Computed values

compound, symmetry, case, measured, theory, remark, maximum zone-center phonon frequency (no LO-TO splitting) [cm^-1]
orthorhombic Ba₄SeTe₃, "Pmmm, orthorhombic", -, -, MACE-MPA-0 (machine-learned potential), without LO-TO splitting, 116
monoclinic La₂Y₂PSbBi₂, "P2/m, monoclinic", "(100)-plane biaxial strain: +2.4%, cell clamped out of plane", -, r²SCAN, without LO-TO splitting, 202
V2Mn3, I4/mmm, -, -, PET-OMat-S (machine-learned potential), without LO-TO splitting, 316
orthorhombic Sn₃SiO₈, "Cmmm, orthorhombic", -, -, PET-OMAD-S (machine-learned potential), without LO-TO splitting, 775
cubic MgCa₃O₄, "P-43m, cubic", -, -, HISS, without LO-TO splitting, 492
triclinic Na₂YKI₅Br, "P1, triclinic", -, -, HSE, without LO-TO splitting, 178
CuAu-I ordered InGaAs2, P-4m2, +3% uniaxial strain along [001], -, GGA-PBEsol, without LO-TO splitting, 236
8H-SiC, P63mc, -, "SiC (3-layer polytype, F-43m): highest zone-centre phonon = 795 cm⁻¹ (Raman)", r2SCAN+D4, without LO-TO splitting, 971
tetragonal BaRhIrGa₂, "I-4m2, tetragonal", -, -, PET-OMat-S (machine-learned potential), without LO-TO splitting, 236
rhombohedral Ga₇P₃N₂Sb₂, "R3m, rhombohedral", -, -, PET-OMat-S (machine-learned potential), without LO-TO splitting, 570
rhombohedral In₂N, "R-3m, rhombohedral", lattice parameters set to Sc₂N values, -, r2SCAN+D3(BJ), without LO-TO splitting, 340
orthorhombic Hf₂SnSiO₈, "Cmm2, orthorhombic", -, -, MACE-MPA-0 (machine-learned potential), without LO-TO splitting, 791
rhombohedral Sc₄Au₃In, "R-3m, rhombohedral", "(10-10)-plane biaxial strain: +2%, cell clamped out of plane", -, GGA-PBEsol, without LO-TO splitting, 211
tetragonal Sn₃Si₇, "I-4m2, tetragonal", "biaxial ε∥ = -1.5%, (001) plane", -, GFN1-xTB (tight binding), without LO-TO splitting, 447
monoclinic HgTlBiSnBr₄, "Cm, monoclinic", -, -, r²SCAN, without LO-TO splitting, 153
orthorhombic CdZn₃SeTe₃, "Amm2, orthorhombic", -, -, GGA-PBEsol, without LO-TO splitting, 196